Compound  Space group  System  Functional  Remark  Volume [Å³/atom]  expt.
AgCuZnGeTe4  I-4  +0.75% biaxial strain in the (001) plane  MACE-MPA-0 (machine-learned potential)  -  30  -
fluorite calcium fluoride  -  -  DFT-PBEsol  -  13  volume = 13.58 Å³/atom (diffraction)
PbHg4Se5  I-4m2  -  PET-OMAD-S+D3(BJ) (machine-learned potential)  -  30  -
BiAsS3  Pmn2_1  -  vdW-DF2  -  28  -
LiBiF6  P312  -  vdW-DF3-opt1  -  13  LiBiF6 (R-3): volume = 13.55 Å³/atom (diffraction)
orthorhombic Cu2GeSe3  Imm2  -0.5% biaxial strain in the (010) plane  DFT-HSE06  -  22  unstrained Cu2GeSe3 (Cc): volume = 21.48 Å³/atom (293 K, diffraction)
Au5Cu4  I4/mmm  -  SG4  -  15  -
LaAgIn5  P4/mmm  -  DFT (LDA)  -  24  -
Ge3Si  P-4m2  -  GFN1-xTB (tight binding)  -  24  -
Sr2Zn3CdO6  C2  -  SevenNet-l3i5 (machine-learned potential)  -  14  -
KNa2BiBr6  R3  -0.8% biaxial strain in the (0001) plane  HISS  -  34  -
Nb6InSn  Pm-3  +1% uniaxial strain along [001]  DFT-r2SCAN  -  19  -
In5SnBi3Te  P1  -  DFT-HSE06  -  38  -
KAgF2  P6_3/mmc  +3% biaxial strain in the (11-20) plane  vdW-DF-cx  -  17  -
antimony phosphate (SbPO4)  Cmcm  -  r²SCAN+rVV10  -  14  -
CuAgGeS2Te  P1  -  DFT (LDA)  -  22  -
orthorhombic tin monosulfide  Pnma  +2.4% biaxial strain in the (010) plane  vdW-DF-cx  doubtful: it relaxed to a cell whose proportions differ from the given one's by over 8%  24  unstrained SnS (Pnma): volume = 24.19 Å³/atom (diffraction)
KRbAuBr3Cl  Pm  -  DFT-r2SCAN  -  35  -
InGeAlTe3  P3m1  -  LAK  doubtful: it relaxed to a cell whose proportions differ from the given one's by over 8%  33  -
Ca2MgNBi  P4/mmm  -  DFT (LDA)  -  20  -
AuO2F6  P-1  at 2 GPa  r²SCAN+D3(BJ)  -  12  AuO2F6 (P-1) at ambient pressure: volume = 13.06 Å³/atom (diffraction)
Ca3AlN3  P4/mmm  +2% uniaxial strain along [001]  SG4  -  16  -
SrCu2SiAs  I4mm  -  optB88-vdW  -  19  -
NbZn2Ag  P4/mmm  -  WC  -  15  -
Ba2Ir2Zn  Immm  -  PET-OMat-S (machine-learned potential)  -  26  -
AgNiSn  P4_2/mmc  -  DFT-PBEsol  -  18  -
HfTa2C3  P-3m1  -  DFT-PBEsol  -  13  -
ZrSiC2  P6_3mc  -  PET-OMat-S (machine-learned potential)  -  14  -
hexagonal ZrO  P-62m  +0.8% uniaxial strain along [1-100]  PET-MAD-S 1.6 (machine-learned potential)  -  13  unstrained ZrO (Fm-3m): volume = 12.33 Å³/atom (diffraction)
Zn3PdAg  C2/c  at 7.5 GPa  r²SCAN-L  -  14  -
Si2CGe  Fmm2  -2.4% uniaxial strain along [001]  DFT (LDA)  -  16  -
Sr2Ca2Bi2S  I4/mmm  -  r²SCAN-L  -  34  -